Calculated properties

| crystal | space group | case | functional | result | observed |
|---|---|---|---|---|---|
| Li2AgAs | F-43m | - | hybrid DFT (HSE06) | calculated bandgap energy 0.33 eV | - |
| Yb2VO4 | I41/acd | - | r2SCAN+U | average volume per atom 12.1 A^3/atom | - |
| Ba$_{8}$SiAs$_{4}$Te$_{4}$ | #216 | - | r2SCAN+rVV10 | heat of formation -1.52 eV atom⁻¹ | - |
| Cu$_{2}$MgSiS$_{4}$ | #82 | - | DFT (r2SCAN) | average volume per atom 18.6 A^3/atom | Cu2MgSiS4 (Pmn21): volume 18.83 Å³/atom (293 K, diffraction) |
| Na$_{3}$CrO$_{7}$ | #35 | - | DFT (PBE) | volumetric mass density 2.04 g/cm^3; energy relative to competing phases 93 meV/atom; atomization energy per atom 4.03 eV atom⁻¹ | - |
| As2TeSe2 | Cmc21 | - | hybrid DFT (HSE06) | calculated bandgap energy 1.72 eV | As2TeSe2 (amorphous): optical gap 1.0 eV (298 K, photon energy where absorption coefficient is about 8 cm-1, optical transmission) |
| Sc$_{2}$Ni$_{3}$Si$_{5}$ | #72 | - | DFT (r2SCAN) | incompressibility 153 GPa | - |
| Na3FeO2 | Fmmm | - | DFT (r2SCAN) | volumetric mass density 2.49 g/cm^3; energy relative to competing phases 90 meV/atom; atomization energy per atom 3.50 eV atom⁻¹ | - |
| monoclinic Li$_{2}$MnO$_{3}$ | - | - | hybrid DFT (HSE06) | calculated bandgap energy 4.10 eV | optical gap 2.03 eV (roughly, at an unstated temperature, from the optical absorption edge) |
| SrVI$_{6}$ | #146 | - | r2SCAN+rVV10 | heat of formation -0.97 eV atom⁻¹ | - |
| RbCuSe | #63 | - | hybrid DFT (HSE06) | calculated minimum direct band gap 3.04 eV | - |
| CaHBO$_{3}$ | #4 | - | r2SCAN+rVV10 | heat of formation -2.60 eV atom⁻¹ | - |
| Li$_{4}$CaZnFe$_{4}$O$_{10}$ | #1 | transition: Curie | r2SCAN fit to orders, mean field | MFA Curie temperature from a fit to different magnetic orderings 1171 K | - |
| IrSeCl | #186 | - | r2SCAN+rVV10 | net magnetic moment μ 0.00 μ_B/atom | - |
| ScGe | Pm-3m | - | DFT (PBE) | heat of formation -0.54 eV atom⁻¹ | - |
| Ba₂F₈Th | I4/mmm, no. 139 | - | DFT (r2SCAN) | net magnetic moment μ 0.00 μ_B/atom | - |
| orthorhombic barium difluoride | - | - | hybrid DFT (HSE06) | calculated minimum direct band gap 9.11 eV | BaF2 (fluorite, Fm-3m): smallest direct gap 11.0 eV (single crystal, Γ15-Γ1 interband transition, above exciton peak, reflection spectra) |
| LiNiBr3 | R3c | - | r2SCAN+U+rVV10 | heat of formation -1.03 eV atom⁻¹ | - |
| GdOs$_{3}$B | #194 | - | DFT (r2SCAN) | heat of formation 0.08 eV atom⁻¹ | - |
| CaCo$_{2}$SiO$_{6}$ | #6 | - | r2SCAN+U | net magnetic moment μ 0.00 μ_B/atom | - |
| K$_{3}$Ti$_{2}$F$_{9}$ | #5 | - | r2SCAN+U | average volume per atom 14.5 A^3/atom | - |
| Cr3RhN | Pm-3m | - | DFT-LDA | volumetric mass density 8.69 g/cm^3; density of states at the Fermi energy 1.45 per eV per atom | - |
| AgIrO2 | R-3m | - | DFT (r2SCAN) | heat of formation -0.49 eV atom⁻¹ | - |
| K$_{3}$Te$_{7}$ | #12 | - | DFT (r2SCAN) | average volume per atom 39.7 A^3/atom | - |